Calculated properties

r2SCAN predicts that Sr2Cu(HSeO3)2(SeO3)2 [P-1, triclinic] has a V/N of 14.3 Å³/atom.
r2SCAN gives the titanium sulfide Ti5S4 [I4/m, tetragonal] a V/N of 16.4 Å³/atom.
r2SCAN gives melilite-type Na2LiBe2F7 a V/N of 11.3 Å³/atom. Experimentally, it has a volume of 11.63 Å³/atom (diffraction).
r2SCAN gives the erbium gallium sulfide Er3GaS6 [Cmc2_1, orthorhombic] a V/N of 22.2 Å³/atom. When it is measured, the volume is 21.75 Å³/atom (diffraction).
r2SCAN gives the mercury chromium oxide HgCrO4 [Cmcm, orthorhombic] a V/N of 15.0 Å³/atom.
r²SCAN+rVV10 predicts that the indium sulfide InS [R3m, rhombohedral] has a V/N of 23.2 Å³/atom. Experiment gives InS (Pnnm) a volume of 23.29 Å³/atom (diffraction).
r2SCAN predicts that the chromium arsenide CrAs2 [C2/m, monoclinic] has a V/N of 16.5 Å³/atom.
r²SCAN+U predicts that SrNi2(PO4)2 [P-1, triclinic] has a V/N of 11.6 Å³/atom. Experimentally, it has a volume of 11.50 Å³/atom (diffraction).